formula & space group & method & volume [Å3/atom] & experimental value \\
\hline
CuInS2 & P3m1 & DFT (PBE) & 22.0 & CuInS2 (I-42d): volume = 21.04 Å³/atom (diffraction) \\